[HSE06] V-Pd compound VPd3 in P63/mmc, +1.5% biaxial strain parallel to (0001): net magnetic moment μ = 0.5 μ_B/atom
[RS-DDH] ScHf2NbO8 (scandium hafnium niobium oxide) in I-4m2: calculated lowest direct band-gap energy E_dir = 4.631 eV
[r2SCAN] MgCeNi2P2 (magnesium cerium nickel phosphide) in P-3m1: cell parameter a = 3.907 Å, cell parameter along the c axis = 7.069 Å, theoretical density = 6.109 g/cc, avg. NN distance r_NN = 2.447 Å
[r2SCAN] Ti-Mo-Ru compound Ti2Mo2Ru in I4/mmm, ε_[100] = -2.4%, uniaxial: D(E) averaged from about 0.2 eV below to about 0.2 eV above E_F = 0.477 states/eV per atom, total energy per atom referenced to zero strain = 11.37 meV atom⁻¹, uniaxial stress σ (positive in tension) = -9.496 GPa
[r2SCAN+D3(BJ)] C6H6S4 in P21: atomic volume = 13 Å³ per atom
[HSE06] Pb6SSe4Te in P3m1, -2.4% biaxial strain in the (0001) plane: atomic volume = 29 Å³ per atom
[MACE-MPA-0 (machine-learned potential)] indium orthotantalate in C2: atomic volume = 13 Å³ per atom [experimental value: InTaO4 (P2/c): volume = 11.98 Å³/atom (diffraction)]
[LDA] Y3MoO6 (yttrium molybdenum oxide) in R-3 (remark: doubtful: it includes the strain energy of another functional's geometry): ΔE_f = -3.4 eV/atom
[rVV10] Hg1 I1 In1 Te1 in P3m1, +0.8% biaxial strain parallel to (0001): calculated lowest direct band-gap energy E_dir = 0.522 eV
[PBEsol] CdHg3Zn4Te8 in P3m1: wavenumber of the lowest-lying optical phonon at the Brillouin zone centre (negative if imaginary) = 14.35 cm^-1
[PBEsol] B3 magnesium telluride, ε_[111] = -1.5%, uniaxial: calculated band-gap energy = 2.3 eV [experimental value: unstrained MgTe (F-43m): band gap = 3.6 eV]
[MACE-MPA-0 (machine-learned potential)] HfW2TaC4 (hafnium tungsten tantalum carbide) in C2/m (remark: without LO-TO splitting): highest optical phonon frequency at Γ = 624 cm^-1
[MACE-MPA-0 (machine-learned potential)] Co-Cu compound CoCu5 in P2/m: Hill shear modulus = 55.65 GPa, Young's modulus (Voigt–Reuss–Hill average) = 147.3 GPa, ν_H = 0.323, polycrystalline longitudinal sound velocity = 4.917 km/s, S-wave velocity of the polycrystalline material = 2.513 km/s, θ_D^el = 367.9 K
[DSH] NaLi2IrH6 in P-3m1: calculated band-gap energy = 5.9 eV
[SevenNet-0 (machine-learned potential)] Mg-Ti-Ru compound MgTi3Ru4 in R-3m: wavenumber of the lowest-lying optical phonon at the Brillouin zone centre (negative if imaginary) = 85.57 cm^-1
[HSE06+D3(BJ)] C16H11ClO in P1, ε_[010] = +0.75%, uniaxial: calculated lowest direct band-gap energy E_dir = 3.069 eV, hole effective mass m_h* harmonically averaged over directions = 2.718 m_0
[PBEsol] Cd2 Cl12 Ir2 K1 Rb1 in C2, ε_[100] = +1%, uniaxial: atomic volume = 29 Å³ per atom
[PET-OMat-S (machine-learned potential)] RuCuAl in Imma, +1% uniaxial strain along [001]: total energy per atom referenced to zero strain = 0.796 meV atom⁻¹, uniaxial stress σ (positive in tension) = 1.909 GPa
[HSE06] Zr-Sc-Ga compound ZrScGa4 in P6/mmm: wavenumber of the lowest-lying optical phonon at the Brillouin zone centre (negative if imaginary) = 16.11 cm^-1
[HSE06] Re2AlGaSi2 in P21/m: theoretical density = 10.83 g/cc, avg. NN distance r_NN = 2.556 Å
[r2SCAN] C6 Mo2 Nb1 Si3 in P3m1: ΔE_f = 0.1 eV/atom
[N12-SX] Hf3 S1 Se3 Te2 in P3m1: calculated band-gap energy = 0.0 eV
[evGW@r2SCAN] tricalcium diarsenide in P63/mmc: energy at which optical absorption first reaches 10 per micrometre = 3.630 eV, reflectance at 589 nm = 17.33 %, optical constant n at 589 nm = 2.426, k at 589 nm = 0.000, optical constant n at 193 nm = 1.852, k at 193 nm = 1.717
[MACE-MPA-0 (machine-learned potential)] Co-Sn-Al compound CoSnAl2 in Cmcm, with the lattice vectors of CoGaAl2: Hill shear modulus = 71.65 GPa, Young's modulus (Voigt–Reuss–Hill average) = 191.6 GPa, ν_H = 0.337, polycrystalline longitudinal sound velocity = 6.533 km/s, S-wave velocity of the polycrystalline material = 3.240 km/s, θ_D^el = 448.3 K
[PBEsol] La4N2O3 in C2/m, +1.6% biaxial strain in the (001) plane: total energy per atom referenced to zero strain = 4.009 meV atom⁻¹, average of the two in-plane principal stresses (tension taken as positive) = 2.186 GPa
[PBEsol+DMFT] Zn2CrO4 (zinc chromium oxide) in C2/c: long-time d-shell moment in the paramagnet (maximum over sites) = 1.854 Bohr magnetons, maximum short-time (τ = 0) d-shell moment = 2.213 Bohr magnetons
[SevenNet-l3i5 (machine-learned potential)] Au-Sn compound Au3Sn4 in R-3m: elastic tensor component C44 = 8.42 GPa, ν_H = 0.445, polycrystalline longitudinal sound velocity = 2.586 km/s, S-wave velocity of the polycrystalline material = 0.813 km/s, θ_D^el = 94.20 K
[LDA] BaPtCdGa2 in I-4m2, -2.25% uniaxial strain along [110], other dimensions held: calculated band-gap energy = 0.0 eV
[PBEsol] Sc4Fe in I4/m, +1.5% uniaxial strain along [001]: D(E) averaged from about 0.2 eV below to about 0.2 eV above E_F = 1.055 states/eV per atom, total energy per atom referenced to zero strain = 1.820 meV atom⁻¹, uniaxial stress σ (positive in tension) = 1.761 GPa
[HSE06+D3] In7GaSe4S4 in P3m1: cell parameter a = 3.911 Å, cell parameter along the c axis = 33.72 Å, theoretical density = 4.898 g/cc, avg. NN distance r_NN = 2.557 Å, shortest In–X distance (X in the first shell) = 2.524 Å, maximum first-shell In–neighbour separation r_max = 2.795 Å
[r2SCAN+D3(BJ)-ATM] C18H14O2S2 in P-1: atomic volume = 10 Å³ per atom [experimental value: volume = 10.94 Å³/atom (293 K, diffraction)]
[SCAN+rVV10] NaBaTiBiO6 in F-43m, +1% biaxial strain in the (001) plane (remark: doubtful): CBM effective mass = 0.34 m_0